compound & space group & method & formation energy [eV per atom] & expt. \\
\hline
Y$_5$MgTe$_4$ & I4/m, tetragonal & r2SCAN+rVV10 & -1.2 & - \\
InGeO$_2$ & R-3m, rhombohedral & DFT (r2SCAN) & -1.2 & - \\
NaInSn$_2$ & P2$_1$2$_1$2$_1$, orthorhombic & r2SCANh & -0.2 & - \\
Cd$_2$PCl$_2$ & P2$_1$/c, monoclinic & r2SCAN+rVV10 & -0.9 & - \\
RaTa$_2$O$_6$ & Cmcm, orthorhombic & DFT (r2SCAN) & -3.3 & - \\
magnesium orthosilicate & Cmc2$_1$, orthorhombic & DFT (r2SCAN) & -2.9 & Mg2SiO4 (forsterite, Pnma): formation enthalpy -2171.8 kJ/mol (298.15 K) \\
CdAlSbSe & I2$_1$2$_1$2$_1$, orthorhombic & r2SCAN+rVV10 & -0.5 & - \\
PbPdF$_6$ & R-3, rhombohedral & DFT (r2SCAN) & -1.9 & - \\
Ag$_7$Cd & Fm-3m, cubic & DFT (r2SCAN) & 0.0 & - \\
Dy4Ir7Ge6 & Im-3m & DFT (r2SCAN) & -1.0 & - \\
Nb2Pd5Pt5 & C2/m & DFT (r2SCAN) & -0.5 & - \\
CuAs$_2$O$_6$ & C2/c, monoclinic & r2SCAN+U & -1.3 & - \\
RuPt$_3$ & P4/mmm, tetragonal & DFT (r2SCAN) & 0.0 & - \\
RbAgHfTe$_3$ & P2$_1$/m, monoclinic & r2SCAN+rVV10 & -0.9 & - \\
AgHg$_2$InTe$_4$ & I-42m, tetragonal & DFT (r2SCAN) & -0.3 & - \\
Cd$_2$Mn$_3$O$_8$ & C2/m, monoclinic & DFT (r2SCAN) & -1.8 & - \\
CuHg$_2$Se$_3$ & Imm2, orthorhombic & DFT (r2SCAN) & -0.2 & - \\
cubic Laves phase ScCo$_2$ & - & DFT (r2SCAN) & -0.3 & formation enthalpy -97.49 kJ/mol (powder, direct synthesis calorimetry) \\
gallium niobate & I4$_1$md, tetragonal & r2SCAN+U & -2.6 & - \\
ZrSnO$_4$ & Cmmm, orthorhombic & r2SCANh & -2.8 & - \\
strontium orthovanadate & R-3m, rhombohedral & r2SCAN+rVV10 & -3.2 & - \\
PrZrIr & Pnma, orthorhombic & DFT (r2SCAN) & -0.7 & - \\
β-ZnP2 & P21/c & r2SCAN+rVV10 & -0.3 & ZnP2 (phase not stated): formation enthalpy -101.7 kJ/mol, or -0.3513 eV/atom (298 K, relative to white phosphorus) \\
Cs$_3$Nd(PO$_4$)$_2$ & P2$_1$/m, monoclinic & HSEsol & -2.7 & - \\
ScIn$_3$S$_6$ & R3, rhombohedral & DFT (r2SCAN) & -1.1 & - \\
K$_4$OsO$_6$ & R-3c, rhombohedral & DFT (r2SCAN) & -1.6 & - \\
Lu$_3$NiGa$_5$ & P-62m, hexagonal & DFT (r2SCAN) & -0.7 & - \\
Ta$_2$Pd$_3$Se$_8$ & Pbam, orthorhombic & r2SCAN+rVV10 & -0.7 & - \\
Sr$_2$FeAlO$_6$ & P4/mmm, tetragonal & r2SCAN+U & -2.6 & - \\
La$_{12}$Ni$_6$Zn & Im-3, cubic & DFT (r2SCAN) & -0.2 & - \\
K$_2$Nb$_3$Cl$_9$ & C2/m, monoclinic & hybrid DFT (HSE06) & -1.7 & - \\
Zr$_2$CN & R-3m, rhombohedral & DFT (r2SCAN) & -1.5 & - \\